First-principles data

In experiments on Sr (Fm-3m), the resistivity is 13.4 μΩ cm (298 K). In experiments on Sr (fcc, Fm-3m), the resistivity is 13.5 μΩ cm (300 K).
Q: What does GGA-PBEsol give for hexagonal close-packed Sr (remark: doubtful)?
A: The phonon-limited in-plane resistivity ρ_ab at room temperature is 27.61 μΩ-cm, the phonon-induced electrical resistivity in the c direction at room temperature is 27.69 μΩ-cm, the electron-phonon coupling parameter is 0.220 and the electron mean free path (EMFP) at room temperature is 17.30 nm.

In the lab, AuSn (P63/mmc) at ambient pressure shows a resistivity of 11.1 μΩ cm (298 K).
Task: estimate the GGA-PBEsol result for NiAs-type AuSn (under 2 GPa).
Answer: phonon-limited in-plane resistivity ρ_ab at room temperature 9.642 μΩ-cm, phonon-induced electrical resistivity in the c direction at room temperature 13.33 μΩ-cm, electron-phonon coupling parameter 0.477 and electron mean free path (EMFP) at room temperature 10.71 nm

Experiment gives unstrained IrO2 (rutile, P42/mnm) a resistivity of 28 μΩ cm (single crystal, in the basal plane, 300 K, resistivity) and a resistivity of 49 μΩ cm (single crystal, along c, 300 K, resistivity).
Q: What does GGA-PBEsol give for IrO2 (space group P42/mnm) (-1.2% biaxial strain in the (001) plane)?
A: The phonon-limited in-plane resistivity ρ_ab at room temperature is 6.589 μΩ-cm, the phonon-induced electrical resistivity in the c direction at room temperature is 10.37 μΩ-cm, the electron-phonon coupling parameter is 0.153 and the electron mean free path (EMFP) at room temperature is 17.23 nm.

Q: What does GGA-PBEsol give for TaMoCN (space group No. 156)?
A: The phonon-limited in-plane resistivity ρ_ab at room temperature is 23.93 μΩ-cm, the phonon-induced electrical resistivity in the c direction at room temperature is 25.73 μΩ-cm, the electron-phonon coupling parameter is 0.284 and the electron mean free path (EMFP) at room temperature is 10.08 nm.

Task: estimate the GGA-PBEsol result for AlZrC2 (space group R-3m) (on the lattice of HfZrC2).
Answer: phonon-limited in-plane resistivity ρ_ab at room temperature 28.27 μΩ-cm, phonon-induced electrical resistivity in the c direction at room temperature 44.92 μΩ-cm, electron-phonon coupling parameter 0.877 and electron mean free path (EMFP) at room temperature 3.116 nm

Q: What does GGA-PBEsol give for Pt2Al3 (space group P-3m1) (+3% biaxial strain in the (0001) plane)?
A: The phonon-limited in-plane resistivity ρ_ab at room temperature is 6.535 μΩ-cm, the phonon-induced electrical resistivity in the c direction at room temperature is 10.71 μΩ-cm, the electron-phonon coupling parameter is 0.194 and the electron mean free path (EMFP) at room temperature is 23.88 nm.

Task: estimate the GGA-PBEsol result for W3Mo (space group P4/mmm).
Answer: phonon-limited in-plane resistivity ρ_ab at room temperature 5.355 μΩ-cm, phonon-induced electrical resistivity in the c direction at room temperature 5.338 μΩ-cm, electron-phonon coupling parameter 0.312 and electron mean free path (EMFP) at room temperature 15.62 nm

In the lab, Zr2Si (I4/mcm) shows a resistivity of 49.4 μΩ cm (tetragonal).
Task: estimate the GGA-PBEsol result for Zr2Si (space group No. 140).
Answer: phonon-limited in-plane resistivity ρ_ab at room temperature 29.43 μΩ-cm, phonon-induced electrical resistivity in the c direction at room temperature 11.76 μΩ-cm, electron-phonon coupling parameter 0.210 and electron mean free path (EMFP) at room temperature 9.567 nm